Calculated properties

r2SCANh run on ZnInSnN₃ (Cm) finished: ΔHf = -0.06 eV per atom
r2SCAN+rVV10 run on Hf3N3SeCl (R3m) finished: crystallographic density Dx = 9.19 g/cc, decomposition energy ΔEd (compound minus competing phases) = 6 meV/atom, cohesion energy = 6.85 eV per atom
a learned potential, on a structure that the potential relaxed and DFT didn't run on Co2Ag15O3 (P-3m1) finished: V_MLIP (MLIP-relaxed geometry, not DFT-relaxed) = 14.76 Å^3/atom, MLFF formation energy E_form of the MLFF-optimised structure without DFT re-optimisation = -0.276 eV per atom, MLIP energy above competing phases (MLIP-relaxed structure, no DFT relaxation) = 67 meV/atom
DFT-PBE run on GdCrF₆ (Fm3̄m) finished: mean atomic volume = 17.9 Å^3/atom
hybrid DFT (HSE06) run on strontium hexafluorosilicate (Fm3̄m) finished: computed minimum vertical gap between the valence and conduction bands = 9.32 eV
r2SCAN+rVV10 run on K₂PtAt₆ (I4/mmm) finished: ΔHf = -0.68 eV per atom
DFT (r2SCAN) run on Lu₂PbTe (R3̄m), no spin finished: computed bandgap = 0.00 eV
DFT (r2SCAN) run on VMnSb (P-62m) finished: crystallographic density Dx = 6.71 g/cc, cohesion energy = 3.54 eV per atom, Fermi-level density of states = 0.54 per eV per atom
DFT (r2SCAN) run on η-Mo₃Fe₃N (Fd3̄m) finished: crystallographic density Dx = 8.99 g/cc, decomposition energy ΔEd (compound minus competing phases) = 26 meV/atom, cohesion energy = 5.23 eV per atom, Fermi-level density of states = 0.78 per eV per atom
DFT-PBE run on K₄PbMnTe₄ (I4̄) finished: crystallographic density Dx = 3.45 g/cc, decomposition energy ΔEd (compound minus competing phases) = 72 meV/atom, cohesion energy = 2.71 eV per atom
a learned potential, harmonic, on a structure that the potential relaxed and DFT didn't run on Nd(OH)₃·2H₂O (Pnma) finished: lowest Γ-point optical phonon frequency from a machine-learned potential (negative if imaginary) = 6 1/cm, ω_max(Γ) (MLIP, no LO-TO splitting) = 3810 1/cm, phonon ω_min over cell-doubling q (ML potential, < 0 if imaginary) = 4 1/cm, largest imaginary phonon frequency from a machine-learning potential (given as negative, 0 if none) = 0 1/cm, maximum phonon frequency (machine-learning potential) = 3810 1/cm, first moment of the normalised phonon DOS from a machine-learned potential = 1050 1/cm
hybrid DFT (HSE06) run on SrCaSi₂N₄ (Pc) finished: computed minimum vertical gap between the valence and conduction bands = 4.46 eV
hybrid DFT (HSE06) run on Rb₂NaInP₂ (Ibam) finished: computed minimum vertical gap between the valence and conduction bands = 1.76 eV, crystallographic density Dx = 3.50 g/cc, decomposition energy ΔEd (compound minus competing phases) = -73 meV/atom
DFT (LDA) run on Nb₂FeCo₃ (R3̄m) finished: computed bandgap = 0.00 eV
DFT (r2SCAN) run on KEu₂Mg₄Ge₄ (Immm) finished: bulk modulus K = 45 GPa
DFT (r2SCAN) run on K₂TlInI₄ (Fmmm) finished: crystallographic density Dx = 3.83 g/cc, decomposition energy ΔEd (compound minus competing phases) = 33 meV/atom, cohesion energy = 2.55 eV per atom
r2SCANh run on CuBS₂ (R3̄m) finished: crystallographic density Dx = 4.64 g/cc, decomposition energy ΔEd (compound minus competing phases) = 749 meV/atom
r2SCAN+U run on CaMn₂F₆ (I4/mmm) finished: maximum local magnetic moment = 4.42 Bohr magnetons, Js = 0.00 T, energy change from FM to the most stable non-FM ordering = -5 meV per magnetic atom
DFT (r2SCAN) run on CdVO₃ (R3̄c) finished: maximum local magnetic moment = 0.85 Bohr magnetons, Js = 0.22 T, magnitude of the spin polarisation of the Fermi-level density of states = 100 %, energy change from FM to the most stable non-FM ordering = 4 meV per magnetic atom; vs observed: CdVO3 (Pnma): net moment 0.2 μB/atom (roughly, at 2 K, by SQUID magnetometry, on a polycrystal)
DFT (r2SCAN) run on LiGdMgSn (F4̄3m) finished: computed bandgap = 0.00 eV
DFT (r2SCAN) run on CsMgAs (P4/nmm) finished: ΔHf = -0.83 eV per atom
DFT (r2SCAN) run on Tl₃SeF (Cmcm) finished: total magnetic moment per atom = 0.00 μB per atom
DFT (r2SCAN) run on Mn₃PtC (P4/mmm) (remark: the magnetic order is undecided) finished: total magnetic moment per atom = 0.00 μB per atom
vdW-DF-cx run on LiSnN (P3m1) finished: exfoliation energy = 63.9 meV/Å²